Formula & Symmetry & Case & Functional & Remark & Calculated band gap [eV] & expt. \\
\hline
BrCl2Ga & P1 & - & N12-SX & - & 4.42 & - \\
Ga2PSb & Pmc2_1 & - & PBEsol+D3(BJ) & - & 0.27 & - \\
LuMg2NbO6 & R3 & - & B1WC & - & 5.25 & - \\
Pd7Sb & Fm-3m & - & SOGGA & - & 0.00 & - \\
LaOPZn & P4/nmm & - & DFT-HSE06 & - & 1.33 & band gap 1.5 eV (approximate) \\
HfInPd6 & P4/mmm & - & rMS-RPBEl & - & 0.00 & - \\
CGeSi10 & P3m1 & under biaxial strain of -0.75% in the (11-20) plane & GFN1-xTB (tight binding) & - & 0.00 & - \\
NiSnO2 & P63/mmc & - & DFT-HSE06 & not the ground state & 0.00 & - \\
LaInO3 (lanthanum indate) & P6_3/mmc & under biaxial strain of -2.4% in the (0001) plane & DFT-HSE06 & doubtful: the k-points may have missed a band edge, or a crossing of bands & 3.74 & - \\
Mg2CdHg4Te7 & R3m & - & rev-vdW-DF2 & - & 0.00 & - \\
AgIO2Sr2 & R-3m & - & GW (G0W0 from r2SCAN) & - & 4.33 & - \\
Ga2InP3 & I-4m2 & - & MS1 & - & 1.59 & - \\
Au2Si2Y & I4/mmm & - & optPBE-vdW & - & 0.00 & - \\
BiO2 (bismuth tetroxide) & C2/c & under uniaxial strain of +3% in the [001] direction, other dimensions fixed & DFT-HSE06 & - & 2.16 & unstrained BiO2 (monoclinic, C2/c): optical gap 2.0 eV (powder, UV-Vis diffuse reflectance) \\
NaGeH3 (germylsodium) & R3m & - & DFT-HSE06 & - & 3.26 & - \\
AlIn3S2Se4 & Cm & fixed AlGa3S2Se4 cell & DD-r2SCANH+SOC & - & 2.79 & - \\
HgCdSe2 & Pmc21 & - & DFT-PBEsol & - & 0.00 & - \\
MgTi & P4/nmm & - & HISS & - & 0.00 & - \\
CaCd2As2 & I4/mmm & on the lattice of CaAg2As2 & DFT-HSE06 & - & 0.00 & - \\
GaIn4N5 & Imm2 & - & DFT (LDA) & - & 0.00 & Ga0.2In0.8N (alloy, P63mc): band gap 0.98 eV (film, 10 K, photoluminescence) \\
AsGa4PSb2 & Amm2 & - & DFT-HSE06 & - & 0.73 & - \\
Sr2PbO4 (strontium orthoplumbate) & P2_1/m & - & r2SCAN+rVV10 & - & 2.01 & Sr2PbO4 (Pbam): optical gap 1.75 eV (roughly, at room temperature, by diffuse reflectance, on a powder) \\
tetragonal PTO & - & under uniaxial strain of +2% in the [100] direction, other dimensions fixed & evGW0@r2SCAN & - & 4.07 & - \\
TiSe (titanium monoselenide) & P-6m2 & - & DFT-HSE06 & - & 0.00 & - \\